PBEsol run on Na₂H₄GaO₄Cl (P4/nmm) finished: polycrystalline shear modulus in the Voigt-Reuss-Hill approximation = 16.39 GPa, polycrystalline Young's modulus (Hill) = 42.22 GPa, C11 = 50.84 GPa, C12 = 22.63 GPa, C13 = 25.83 GPa
r2SCAN run on ScPt₂Au (P4/mmm) finished: E_f = -0.99 eV per atom
optB86b-vdW run on CrAu₃ (P6₃/mmc), +−+− spin arrangement finished: D(E) averaged from about 0.4 eV below to about 0.4 eV above EF = 0.561 states/eV per atom, largest atomic spin magnetic moment = 3.719 μ_B, energy relative to the ferromagnetically initialized state = -1.401 meV per Cr atom
PET-OMat-S (machine-learned potential) run on high-pressure UO₃ finished: volume = 13.8 Å³/atom; vs expt.: UO3 (Pm-3m): volume = 18.06 Å³/atom (diffraction)
MACE-MPA-0+D3(BJ) (machine-learned potential) run on Sb₄O₂S₂TeSe (P1) finished: volume = 23.2 Å³/atom
r2SCAN+D3(BJ) run on Sr₃Bi₂Se₆ (R3̄m), +2.4% strain applied along the [11̄00] axis finished: volume = 30.0 Å³/atom
PBEsol run on Li₃MgRh₄Zn₄ (Cm) finished: volume = 13.2 Å³/atom
LDA run on A7 P (R-3m), -2% biaxial strain in the (0001) plane finished: R at 589 nm = 61.60 %, 589 nm refractive index = 4.645, Im(ñ) at 589 nm = 4.065, 193 nm refractive index = 1.031, Im(ñ) at 193 nm = 3.175; vs expt.: unstrained P (cubic): refractive index = 2.12 (at 589 nm)
rMS-RPBEl run on SrPd₂In (Pmma), (001) biaxial strain, ε = -2% finished: D(E) averaged from about 0.2 eV below to about 0.2 eV above EF = 0.420 states/eV per atom
optB88-vdW run on NbMo3S7Se (Cm) (remark: doubtful: it includes the strain energy of another functional's geometry) finished: E_f = -1.10 eV per atom
PET-MAD-S 1.6 (machine-learned potential) run on HfTi₃Se₈ (C2/m), (001) biaxial strain, ε = -0.75% finished: volume = 22.6 Å³/atom
WC run on TaIr2 (P6422) finished: calculated energy gap = 0.00 eV
MACE-MPA-0 (machine-learned potential) run on SrPbMo2O8 (I-4) finished: polycrystalline shear modulus in the Voigt-Reuss-Hill approximation = 25.46 GPa, polycrystalline Young's modulus (Hill) = 67.87 GPa, C11 = 103.5 GPa, C12 = 56.84 GPa, C13 = 49.11 GPa, C33 = 94.02 GPa
PET-OMat-S (machine-learned potential) run on Mg₃Be₂Se₄Te (R3m) (remark: without LO-TO splitting) finished: ω_max(Γ) = 529 cm^-1
PBEsol run on Mg2CuAlTe4 (I-42m) finished: bulk modulus = 45 GPa
MACE-MPA-0 (machine-learned potential) run on Al₆N₂P₃As (P3m1) finished: lowest q = 0 optical phonon frequency ν_opt (minus sign if imaginary) = 52.28 cm^-1
MS-B86bl run on Pt₄NiCd (P4/mmm) (remark: doubtful) finished: spin polarization near the Fermi level = -18.22 %
MVS run on Ba2RuCoO6 (Fm-3m) finished: D(E) averaged from about 0.2 eV below to about 0.2 eV above EF = 0.469 states/eV per atom, spin polarization near the Fermi level = -29.92 %, largest atomic spin magnetic moment = 3.068 μ_B
PBEsol run on Zr₂CoNiSi₂ (C2/m) finished: bulk modulus = 183 GPa
WC run on Hf₂CoIn (P4/mmm) (remark: doubtful: it includes the strain energy of another functional's geometry) finished: E_f = -0.27 eV per atom
PBEsol run on YScGa₂N₄ (R3m) finished: E_f = -0.99 eV per atom
SevenNet-l3i5 (machine-learned potential) run on ZrTiPd₂Cu₂Al₂ (P4̄m2), +2.25% strain applied along the [001] axis finished: volume = 15.3 Å³/atom
r2SCAN run on Ta₂V₂Cr₇FeMo₄ (I4̄2m) (remark: doubtful) finished: magnetic moment = 0.17 μB/atom
r2SCAN run on In₄MgS₃ (P2/c) finished: volume = 24.5 Å³/atom